Computed values

Ge2Sn5C5 (P3m1), at 1 GPa by optB88-vdW -> cell volume per atom 18.4 Å^3/atom
Al<sub>6</sub>TaW (P-6m2, no. 187) by EAM (force field) (remark: without LO-TO splitting) -> ω<sub>max</sub>(Γ) 304 cm-1
C<sub>5</sub>Si<sub>4</sub>Ta (P3m1, no. 156), -1.5% equibiaxial strain in (0001) by r2SCAN -> DOS within ~0.2 eV of E<sub>F</sub> 0.273 states/eV per atom, strain energy per atom 9.025 meV per atom, mean in-plane stress σ<sub>∥</sub> (positive = tensile) -8.621 GPa
ZnZr2 (I4/mmm) by LDA -> DOS within ~0.2 eV of E<sub>F</sub> 1.140 states/eV per atom, ⟨v<sub>F</sub>⟩ 3.018 10⁵ m/s
Fe<sub>3</sub>Te<sub>3</sub>Tl (P6<sub>3</sub>/m, no. 176) by r2SCAN -> magnetization M 0.96 μ_B/atom
manganese (Im-3m, no. 229), at a pressure of 3 GPa by SCAN -> magnetization M 0.89 μ_B/atom
CHf<sub>2</sub>Mo<sub>2</sub>N<sub>3</sub> (P-6m2, no. 187), uniaxial [11-20] strain of -3% by PBEsol -> cell volume per atom 10.7 Å^3/atom
HfN<sub>3</sub>Ti<sub>2</sub> (I4/mmm, no. 139) by PBEsol -> DOS within ~0.2 eV of E<sub>F</sub> 0.360 states/eV per atom
GdNiP<sub>2</sub>Tm (P6<sub>3</sub>mc, no. 186) by PBE+U -> length of lattice vector a 3.949 angstrom, unit-cell edge length c 14.16 angstrom
t-hafnium oxide by RPBE (remark: doubtful: it includes the strain energy of another functional's geometry) -> energy difference ΔE with respect to the fluorite structure -38.66 meV per atom
I<sub>2</sub>MoP<sub>2</sub>V (P-6m2, no. 187) by rev-vdW-DF2 -> DOS within ~0.2 eV of E<sub>F</sub> 0.893 states/eV per atom, spin polarisation near the Fermi level 55.97 %, largest on-site spin moment 1.486 μ_B
Ta3NbC4 (Pm-3m), +0.8% biaxial strain in the (001) plane by PBE (remark: without LO-TO splitting) -> ω<sub>max</sub>(Γ) 615 cm-1
ordered Hf<sub>0.75</sub>Zr<sub>0.25</sub>N (C2/m, no. 12) by PET-MAD-S 1.6 (machine-learned potential) -> cell volume per atom 11.8 Å^3/atom
wurtzite gallium nitride, +2% biaxial strain parallel to (0001), zero out-of-plane strain by PBE -> total (electronic + ionic) dielectric constant 11.7; vs experiment: unstrained GaN (2H, P63mc): static permittivity = 8.9
Mg<sub>3</sub>SeTe<sub>2</sub> (P-6m2, no. 187) by PBE -> hole effective mass (harmonic mean over directions) 0.403 mₑ
MnFePd3Ni3 (P2/m) by MACE-MPA-0 (machine-learned potential) -> E<sub>form</sub> -0.10 eV/atom
HfNF (F-43m) by PBE (remark: without LO-TO splitting) -> ω<sub>max</sub>(Γ) 524 cm-1
A-type scandium oxide by optB88-vdW -> cell volume per atom 11.2 Å^3/atom; vs experiment: Sc2O3 (Ia-3): volume = 11.96 Å³/atom (diffraction)
Mo<sub>3</sub>Te (Fm-3m, no. 225) by LDA -> cell volume per atom 15.9 Å^3/atom
MgZn2O3 (Imm2), +3% biaxial strain in the (001) plane by SevenNet-l3i5 (machine-learned potential) -> cell volume per atom 12.5 Å^3/atom
Ta3WSi2 (C2) by AM05 -> E<sub>form</sub> -0.53 eV/atom
Bi<sub>2</sub>SeTe<sub>2</sub>, free-standing 2D crystal, biaxial in-plane strain ε = +2% by PBE+D3(BJ) (remark: doubtful) -> electron affinity (EA) 5.15 eV
omega-titanium by GFN1-xTB (tight binding) -> cell volume per atom 18.2 Å^3/atom; vs experiment: Ti (P63/mmc): volume = 17.66 Å³/atom (diffraction)
MoCrSi2 (P21), -2.4% biaxial strain in the (001) plane, other dimensions held by PBEsol -> mean nearest-neighbor separation 2.332 angstrom, shortest Si–neighbor distance in the first coordination shell 2.286 angstrom, largest Si–ligand distance in the first coordination shell 3.039 angstrom